DFT results

Compound & Space group & System & Functional & Calculated widest gap near the Fermi level [eV] & Calculated gap between filled and empty levels [eV] & measured \\
\hline
RbTlTe & Pnma & neutral thallium antisite on the rubidium site, 24-site supercell & DFT (PBEsol) & 1.134 & 1.134 & - \\
WMoS$_{4}$ & P$\bar{6}$m2 & biaxially strained by +3% in the (0001) plane & HSE03 & 0.766 & 0.766 & unstrained WMoS4 (alloy, P63/mmc): band gap = 1.4 eV (photoluminescence at ambient conditions) \\